rhombohedral AlB4N2P3 (space group No. 160) | GFN1-xTB (tight binding) | mean atomic volume 10.6 Å³/atom
hexagonal NiS2 (space group No. 186), -2.4% uniaxial strain along [11-20] | HISS | electronic density of states near the Fermi level (within about 0.2 eV) 0.145 states/eV per atom
wurtzite InAs, +2% uniaxial strain along [0001] | optB88-vdW | mean atomic volume 29.9 Å³/atom; vs experiment: unstrained InAs (F-43m): volume = 27.79 Å³/atom (diffraction)
tetragonal VRb2Br5 (space group No. 107), -2.4% uniaxial strain along [001], other dimensions held | mBEEF (remark: doubtful: the average over energy may be far from the value at the Fermi level itself, and can even change the other way) | electronic density of states near the Fermi level (within about 0.2 eV) 0.696 states/eV per atom
C12H6N2O2S (space group P21/c), at 2 GPa | r²SCAN+D4 | orientationally averaged effective hole mass (harmonic average) 2.055 m_e
tetragonal Ga4Zn2Au8MgLi (space group No. 139), on the lattice of LiMgRh8Zn2Ga4 | r2SCAN | mean NN distance 2.559 Å | average of the 14 shortest interatomic distances from the Au site 2.764 Å
monoclinic Sn3SiS4Se4 (space group No. 10) | r²SCAN+D3(BJ) | computed minimum direct band gap 1.281 eV
tetragonal NiCuRh8 (space group No. 123) | PBEsol | spectral reflectance at 589 nm 80.03 % | refractive index at 589 nm 2.136 | refractive index at 193 nm 0.758 | optical constant k at λ = 193 nm 2.018